ordered W0.25Mo0.75N in Pmm2, no. 25 was studied in PBEsol, where its D_calc equals 10.99 g/cm3 and its mean NN distance equals 2.157 Å.
vacancy-ordered double perovskite cesium hexachlorotungstate(IV) was studied in r2SCAN, where its D_calc equals 4.034 g/cm3, its mean NN distance equals 2.661 Å, its unit cell dimension a equals 10.29 Å and its ⟨d⟩ from the W site to its 6 NNs equals 2.380 Å. Experiment gives Cs2WCl6 (Fm-3m) a = 10.326 Å (synchrotron powder X-ray diffraction).
MnFeNi2 in I-4m2 (+1.5% uniaxial strain along [100]) was studied in MEAM (force field) (remark: not the ground state), where its strain-induced change in total energy equals 0.843 meV per atom and its stress along the uniaxial loading direction (positive for tension) equals 1.564 GPa.
nickel disilicide (NiSi2) in Fm-3m, no. 225 (-1% uniaxial deformation along [111]) was studied in LDA, where its minimum optical phonon frequency ω_min at the Γ point (imaginary modes negative) equals 314.3 1/cm.
rutile-type iridium oxide (+1.5% equibiaxial strain in (110), other strain components zero) was studied in MACE-MPA-0 (machine-learned potential), where its strain-induced change in total energy equals 9.675 meV per atom and its half-trace of the in-plane stress tensor (compression negative) equals 8.925 GPa.
MgCu2Se2 in P-4m2 (-0.5% uniaxial strain along [100]) was studied in PBEsol, where its calculated VBM–CBM gap equals 0.00 eV.
Within PBEsol+SOC, a two-dimensional structure of lead(II) oxide (PbO) (uniaxial strain of +2% parallel to the shortest primitive vector) is found to have a calculated VBM–CBM gap of 2.59 eV.
Within PBE+D3(BJ), SbTaCl8 in Cmmm (at 0.5 GPa) is found to have a calculated VBM–CBM gap of 1.06 eV.